Crystal; Space group; Case; measured; Theory; Remark; Result
RhPdCu6; P4/mmm; on the lattice of RhNiCu6; -; HISS; doubtful; N(E) within ~0.2 eV of E_F 0.302 states/eV per atom
Al3Ga2PtSc3; P-62m, hexagonal; -; -; WC; -; N(E) within ~0.2 eV of E_F 0.267 states/eV per atom
α-elemental tin; Fd-3m, cubic; -; -; optB88-vdW; -; N(E) within ~0.2 eV of E_F 0.094 states/eV per atom
Ti5Ge; Cmmm, orthorhombic; constrained to the Ti5Sn lattice; -; GAM; -; N(E) within ~0.2 eV of E_F 1.400 states/eV per atom
CrV2Nb3; Cmmm, orthorhombic; +2.4% isotropic strain within the (001) plane; -; HSE06; -; "N(E) within ~0.2 eV of E_F 0.855 states/eV per atom; elastic strain energy 14.42 meV/atom; average in-plane normal stress (+ tensile, − compressive) 6.558 GPa"
Ir3Zn; P-6m2; on the lattice of Co3Zn; -; optB86b-vdW; -; "N(E) within ~0.2 eV of E_F 0.678 states/eV per atom; ⟨v_F⟩ 5.311 10⁵ m/s"
ScBa2O3; Immm, orthorhombic; +1.5% uniaxial deformation along [001], cell otherwise fixed; -; r2SCAN; -; "N(E) within ~0.2 eV of E_F 0.122 states/eV per atom; elastic strain energy 2.034 meV/atom; σ_uniaxial (tensile > 0) 2.269 GPa"
InTi3; I4/mmm, tetragonal; +2% uniaxial deformation along [001], cell otherwise fixed; -; r2SCAN; -; "N(E) within ~0.2 eV of E_F 0.810 states/eV per atom; ⟨v_F⟩ 2.733 10⁵ m/s; elastic strain energy 3.758 meV/atom; σ_uniaxial (tensile > 0) 3.378 GPa"
WRu2Zn; Fm-3m; at 5 GPa; -; LAK; -; N(E) within ~0.2 eV of E_F 0.100 states/eV per atom
CuAsS; P-3m1; -2.4% biaxial strain in the (10-10) plane; -; r2SCAN; -; "N(E) within ~0.2 eV of E_F 0.237 states/eV per atom; elastic strain energy 7.959 meV/atom; average in-plane normal stress (+ tensile, − compressive) -2.896 GPa"
vanadium metal (V); Fd-3m, cubic; -; V (Im-3m): plasma energy = 4.9 eV (295 K, Drude fit); PBEsol; -; "N(E) within ~0.2 eV of E_F 1.418 states/eV per atom; direction-averaged Drude plasma frequency 3.793 eV; orientationally averaged ρλ figure of merit 9.129 10⁻¹⁶ Ω m²"
L12 Pt3Fe; Pm-3m, cubic; (001) biaxial strain, ε_∥ = +1.6%, ε_⊥ = 0; unstrained Pt3Fe (Cu3Au type, Pm-3m): ordered moment = 3.3 μB (for Fe, 0 K, saturation moment); HSE06; not the ground state; "N(E) within ~0.2 eV of E_F 0.333 states/eV per atom; spin polarisation of the electronic states near the Fermi level -25.76 %; largest local magnetic moment (spin contribution) 3.880 μB; elastic strain energy 12.29 meV/atom; average in-plane normal stress (+ tensile, − compressive) 7.983 GPa"
In3Rh2; P-3m1, trigonal; [0001] axis strained uniaxially by -0.8%; -; HISS; -; "N(E) within ~0.2 eV of E_F 0.499 states/eV per atom; elastic strain energy 0.813 meV/atom; σ_uniaxial (tensile > 0) -1.492 GPa"
Heusler Co2MnSi; Fm-3m, cubic; (001) biaxial strain, ε_∥ = +1%, ε_⊥ = 0; unstrained Co2MnSi (L21, Fm-3m): ordered moment = 3.6 μB (for Mn); PBEsol; -; "N(E) within ~0.2 eV of E_F 0.311 states/eV per atom; ⟨v_F⟩ 5.008 10⁵ m/s; spin polarisation of the electronic states near the Fermi level 99.04 %; largest local magnetic moment (spin contribution) 2.937 μB; elastic strain energy 3.506 meV/atom; average in-plane normal stress (+ tensile, − compressive) 5.106 GPa"
GaFe; Cmcm, orthorhombic; -; -; LDA; not the ground state; "N(E) within ~0.2 eV of E_F 0.989 states/eV per atom; ⟨v_F⟩ 2.479 10⁵ m/s; spin polarisation of the electronic states near the Fermi level -56.99 %; largest local magnetic moment (spin contribution) 1.861 μB"
Pt3Ag2Cu; P-3m1; +1% uniaxial strain along [11-20]; -; r2SCAN; -; "N(E) within ~0.2 eV of E_F 0.397 states/eV per atom; elastic strain energy 1.046 meV/atom; σ_uniaxial (tensile > 0) 2.150 GPa"
Pd2MgCa2; Immm, orthorhombic; +0.8% isotropic strain within the (001) plane; -; r²SCAN+D3(BJ)-ATM; -; "N(E) within ~0.2 eV of E_F 0.400 states/eV per atom; elastic strain energy 1.081 meV/atom; average in-plane normal stress (+ tensile, − compressive) 0.945 GPa"
Sc2S; P-3m1; -; -; LDA; -; "N(E) within ~0.2 eV of E_F 1.046 states/eV per atom; ⟨v_F⟩ 2.075 10⁵ m/s"
InAu2Ni; P4/mmm, tetragonal; constrained to the PdAu2In lattice; -; HSEsol; -; "N(E) within ~0.2 eV of E_F 0.308 states/eV per atom; spin polarisation of the electronic states near the Fermi level 9.04 %; largest local magnetic moment (spin contribution) 0.393 μB"
BaIr2Cu; R3m; -3.6% biaxial strain in the (0001) plane, other dimensions held; -; PBEsol; -; "N(E) within ~0.2 eV of E_F 0.937 states/eV per atom; ⟨v_F⟩ 2.820 10⁵ m/s; elastic strain energy 74.57 meV/atom; average in-plane normal stress (+ tensile, − compressive) -16.03 GPa"
CuBa2O2F2; I4/mmm, tetragonal; +1.8% [110]/[001] shear strain; -; TM; -; N(E) within ~0.2 eV of E_F 0.107 states/eV per atom
Hf4Mg2CN; P-3m1, trigonal; constrained to the Mg2Ti4CN lattice; -; SCAN; -; N(E) within ~0.2 eV of E_F 0.653 states/eV per atom
CrAuTe4; P2/m; -; -; LDA; not the ground state; "N(E) within ~0.2 eV of E_F 0.332 states/eV per atom; spin polarisation of the electronic states near the Fermi level -31.55 %; largest local magnetic moment (spin contribution) 2.838 μB"
Zr2As2S; I4/mmm, tetragonal; -; -; r2SCAN; -; N(E) within ~0.2 eV of E_F 0.173 states/eV per atom